Calculated properties

DFT-PBEsol predicts that V$_{2}$PdGa (space group P4/mmm) has a cell volume per atom of 13.5 Å^3/atom. hybrid DFT (HSE06) predicts that AgCs$_{2}$GaF$_{6}$ (space group P-3m1) has a calculated E$_{g}$ of 5.15 eV. DFT-PBEsol predicts that LaMnAsO$_{6}$ (space group P312) has an elastic constant C$_{33}$ of 215.6 GPa, an elastic constant C$_{44}$ of 60.76 GPa, a largest local spin magnetic moment μ$_{spin}$ of 2.478 μ_B, a polycrystalline Poisson's ratio ν (Hill average) of 0.327, a v$_{L}$ (polycrystal) of 6.650 km s⁻¹ and a speed of sound (shear waves, polycrystal) of 3.371 km s⁻¹. MS0 predicts that BaSiF6 (space group R-3m) (+2% uniaxial strain along [0001]) has an E(ε) − E(0) of 1.258 meV atom⁻¹ and a uniaxial stress (+ tensile, − compressive) of 2.015 GPa. WC predicts that V$_{6}$WSn (space group Pm-3) has a mean density of states in a window of roughly ±0.2 eV centred on E$_{F}$ of 0.843 states/eV per atom. r2SCAN+SOC predicts that HfZr$_{3}$Ru$_{4}$Sb$_{4}$ (space group P-43m) has a calculated E$_{g}$ of 0.00 eV. hybrid DFT (HSE06) gives VNi$_{5}$ (space group C2/m) a calculated E$_{g}$ of 0.00 eV. HSE12 predicts that SrCaMg4Si2Sn2 (space group Amm2) has a cell volume per atom of 24.7 Å^3/atom. DFT (LDA) predicts that LiNi$_{2}$P$_{2}$ (space group Fmmm) has a mean density of states in a window of roughly ±0.4 eV centred on E$_{F}$ of 0.497 states/eV per atom. AK13 predicts that ZnSiGeO$_{5}$ (space group C2/c) (remark: doubtful) has a direction-averaged hole mass m$_{h}$ (harmonic mean) of 3.042 m_0. DFT (r2SCAN) predicts that TiVCo$_{2}$Bi$_{2}$ (space group P-4m2) (at the lattice parameters of TiVCo$_{2}$Sb$_{2}$) has a net spin moment of 0.17 μB per atom. DFT-PBEsol gives Li3Nb3FeOs2Sn3 (space group Imm2) (remark: doubtful) a direction-averaged hole mass m$_{h}$ (harmonic mean) of 0.637 m_0. rVV10 gives rhombohedral ZnIn2S4 (space group R3m) (+1.5% biaxial strain in the (0001) plane) a cell volume per atom of 24.2 Å^3/atom. Experimentally, unstrained ZnIn2S4 (R3m) has a volume of 22.65 Å³/atom (diffraction). DFT-PBEsol predicts that K$_{2}$HfTeO$_{6}$ (space group Fm-3m) (remark: doubtful) has a direction-averaged hole mass m$_{h}$ (harmonic mean) of 1.407 m_0. SevenNet-l3i5 (machine-learned potential) predicts that Al$_{2}$Ga$_{2}$N$_{2}$PAs (space group Fmm2) has a formation energy per atom of -0.44 eV atom⁻¹. DFT (r2SCAN) gives BaZrO$_{3}$ (space group I4/mcm) (remark: without LO-TO splitting) a highest Γ-point phonon frequency of 798 1/cm. As measured, BaZrO3 (cubic perovskite, Pm-3m) has a highest zone-centre phonon of 516 cm⁻¹ (single crystal, infrared reflectivity with Kramers-Kronig analysis).